DFT results

formula, space group, case, functional, remark, result, experiment
AlPdCaSi2, I-4m2, +3.6% biaxial strain parallel to (100), DFT-LDA, -, average DOS within approximately ±0.2 eV of the Fermi level 0.225 states/eV per atom, -
Al2Sr2Si2P5N, P1, -, TPSS, -, theoretical band gap 1.37 eV, -
NiRhIr2, I-4m2, -, DFT (PBEsol), without LO-TO splitting, highest phonon wavenumber at q = 0 (without LO–TO splitting) 236 cm-1, -
ZrTaN2, Pmc2_1, -, DFT (PBEsol), -, volume per atom 13.6 A^3/atom, -
PtCo2Fe, P4/mmm, -, r2SCAN+rVV10, -, volume per atom 12.3 A^3/atom, -
Mo2PtB2, Immm, -, r2SCAN meta-GGA, -, formation enthalpy -0.38 eV atom⁻¹, -
YLaLi2Te4, P2/m, -, r2SCAN+D3(BJ), doubtful: it includes the strain energy of another functional's geometry, formation enthalpy -1.57 eV atom⁻¹, -
BiY3O, Pm-3m, -, HSE06 hybrid DFT, -, theoretical band gap 0.00 eV, -
Ga2SSe2, Cc, -, PET-OMAD-S+D3(BJ) (machine-learned potential), -, polycrystalline shear modulus in the Voigt-Reuss-Hill approximation 26.51 GPa; Young's modulus (Voigt–Reuss–Hill average) 64.98 GPa; ν (Hill average) 0.226; longitudinal wave velocity of the polycrystalline aggregate 3.905 km s⁻¹; transverse elastic wave velocity in the polycrystal 2.325 km s⁻¹; Debye characteristic temperature from elastic data 272.2 K, -
Ba2PtSe, P4/mmm, -, DFT (PBEsol), doubtful: two programs disagree under PBEsol, electron effective mass m* 0.28 m_0, -
ZnTa2O6, P42/mnm, -, DFT (PBEsol), -, electron effective mass m* 0.91 m_0, -
MgZn5S4Se2, P3m1, -2% biaxial strain in the (0001) plane, r2SCAN meta-GGA, -, theoretical smallest valence-to-conduction band gap at the same k-point 2.196 eV, -
Ba2SbBr, R-3m, -, mBEEF, -, formation enthalpy -1.80 eV atom⁻¹, -
Ta3Hf2N4, P-3m1, with the lattice vectors of Hf2Zr3N4, r2SCAN meta-GGA, -, average DOS within approximately ±0.2 eV of the Fermi level 0.359 states/eV per atom, -
TlK2CsCl4, P2/m, -, r2SCAN meta-GGA, -, volume per atom 34.4 A^3/atom, -
CaPtGa, P63/mmc, -, SevenNet-l3i5 (machine-learned potential), -, polycrystalline shear modulus in the Voigt-Reuss-Hill approximation 15.09 GPa; Young's modulus (Voigt–Reuss–Hill average) 41.75 GPa; C11 124.6 GPa; C12 100.2 GPa; C13 54.51 GPa; C33 43.17 GPa, -
CsCaLaCl6, P312, -, HSE06 hybrid DFT, -, theoretical band gap 6.88 eV, -
Ga2Al2SrS7, P-1, -, r2SCAN meta-GGA, -, volume per atom 24.5 A^3/atom, -
ordered AlP0.5Sb0.5, R3m, -, r2SCAN meta-GGA, -, volume per atom 24.8 A^3/atom, -
A15 trivanadium silicide, Pm-3n, -0.8% strain applied along the [111] axis, HSE06 hybrid DFT, -, volume per atom 12.7 A^3/atom, unstrained V3Si (Pm-3n): volume = 13.30 Å³/atom (diffraction)
TiBaP2, R-3m, -, DFT-LDA, -, formation enthalpy -0.99 eV atom⁻¹, -
In2Al2N3P, Cm, -, HSE06 hybrid DFT, -, theoretical band gap 0.58 eV, -
Cd2MgZn3O6, P1, -, DFT (PBEsol), -, hole conductivity effective mass (directional harmonic mean) 0.343 m_0, -
Na3AuO, Pm-3m, +1% biaxial strain in the (001) plane, DFT (PBEsol), -, volume per atom 19.2 A^3/atom, -